According to G0W0@r²SCAN, Ca<sub>2</sub>Ta<sub>2</sub>O<sub>7</sub> (#227) has a calculated G0W0 band gap of 4.62 eV.
At the G0W0@r²SCAN level, Cd<sub>2</sub>SeS (#156) shows a calculated G0W0 band gap of 2.00 eV.
According to G0W0@r²SCAN, NaTbSi<sub>2</sub>O<sub>6</sub> (#2) (remark: 4f levels left out) has a calculated G0W0 band gap of 7.50 eV.
At the G0W0@r²SCAN level, ZrPdSn (F-43m) shows a calculated G0W0 band gap of 0.68 eV.
According to G0W0@r²SCAN, wolframite InTaO4 (P2/c) has a calculated G0W0 band gap of 5.76 eV.
At the G0W0@r²SCAN level, ordered In₀.₅Ga₀.₅AlO₃ (C2/c) shows a calculated G0W0 band gap of 4.60 eV.
According to G0W0@r²SCAN, cubic ZrO<sub>2</sub> (#225) has a calculated G0W0 band gap of 5.29 eV. Measurements on it find a band gap of 5.8 eV (cubic fluorite, indirect).
According to G0W0@r²SCAN, Ba<sub>2</sub>Bi<sub>2</sub>O<sub>5</sub> (#14) has a calculated G0W0 band gap of 3.21 eV.
At the G0W0@r²SCAN level, monoclinic Sr<sub>2</sub>SiO<sub>4</sub> (atoms: as cut) shows a calculated G0W0 band gap of 7.60 eV.
According to G0W0@r²SCAN, MgNbO<sub>4</sub> (#2) has a calculated G0W0 band gap of 5.29 eV.
At the G0W0@r²SCAN level, CaZnSi<sub>2</sub>O<sub>6</sub> clinopyroxene shows a calculated G0W0 band gap of 7.35 eV.
At the G0W0@r²SCAN level, CdZn<sub>3</sub>Se<sub>4</sub> (#121) shows a calculated G0W0 band gap of 2.41 eV. As measured, CdZn3Se4 (alloy, F-43m) has a band gap of 2.46 eV (film, 15 K, photoluminescence).
According to G0W0@r²SCAN, Bi<sub>3</sub>InO<sub>6</sub> (#206) has a calculated G0W0 band gap of 3.57 eV.
According to G0W0@r²SCAN, Zn2GeO4 (Pnma) has a calculated G0W0 band gap of 4.84 eV. In the lab, Zn2GeO4 (willemite, R-3) shows a band gap of 4.6 eV.
According to G0W0@r²SCAN, Li4Hf3S8 (R-3m) has a calculated G0W0 band gap of 1.88 eV.
According to G0W0@r²SCAN, CsLuCdTe3 (Cmcm) has a calculated G0W0 band gap of 2.81 eV.
At the G0W0@r²SCAN level, pyrochlore Y<sub>2</sub>Ge<sub>2</sub>O<sub>7</sub> shows a calculated G0W0 band gap of 5.83 eV.
At the G0W0@r²SCAN level, Al<sub>2</sub>Si<sub>2</sub>O<sub>7</sub> (#15) shows a calculated G0W0 band gap of 8.93 eV.
According to G0W0@r²SCAN, Y<sub>2</sub>ScN<sub>3</sub> (#164) has a calculated G0W0 band gap of 1.08 eV.
According to G0W0@r²SCAN, CdBe2S3 (Fdd2) has a calculated G0W0 band gap of 4.57 eV.
At the G0W0@r²SCAN level, NaAl(SO<sub>4</sub>)<sub>2</sub> (#12) shows a calculated G0W0 band gap of 9.88 eV.
At the G0W0@r²SCAN level, Pb<sub>3</sub>(BO<sub>3</sub>)<sub>2</sub> (#2) shows a calculated G0W0 band gap of 3.88 eV.
At the G0W0@r²SCAN level, chalcopyrite AgGaTe<sub>2</sub> shows a calculated G0W0 band gap of 1.28 eV. In experiments on AgGaTe2 (I-42d), the band gap is 1.35 eV (chalcopyrite).
At the G0W0@r²SCAN level, Zn<sub>2</sub>Si<sub>2</sub>As<sub>3</sub>P (#5) shows a calculated G0W0 band gap of 1.93 eV.
At the G0W0@r²SCAN level, KGaSb<sub>4</sub> (#62) shows a calculated G0W0 band gap of 0.91 eV.
According to G0W0@r²SCAN, GaP has a calculated G0W0 band gap of 2.40 eV. As measured, it has a band gap of 2.24 eV (sphalerite, 298 K).
At the G0W0@r²SCAN level, Tm<sub>4</sub>Zr<sub>3</sub>O<sub>12</sub> (#2) (remark: 4f levels left out) shows a calculated G0W0 band gap of 6.50 eV.
At the G0W0@r²SCAN level, AsSe<sub>2</sub> (#12) shows a calculated G0W0 band gap of 0.86 eV.
At the G0W0@r²SCAN level, Ga<sub>2</sub>SiTe (#122) shows a calculated G0W0 band gap of 1.55 eV.
According to G0W0@r²SCAN, Zn<sub>3</sub>AuGaS<sub>5</sub> (#1) has a calculated G0W0 band gap of 2.64 eV.
At the G0W0@r²SCAN level, Ca2PbSi3O9 (P-1) shows a calculated G0W0 band gap of 7.08 eV.
According to G0W0@r²SCAN, Ca2ZnGe2O7 (P-421m) has a calculated G0W0 band gap of 5.97 eV.